Computed values

Compound, Symmetry, Theory, V/N [Å³/atom], measured
Ta3Co4Be7B, Fm-3m, r²SCAN, 10.1, -
bismuth vanadate (BiVO₄), P3₂21, PBEsol, 17.4, BiVO4 (Pbcn): volume = 13.44 Å³/atom (diffraction)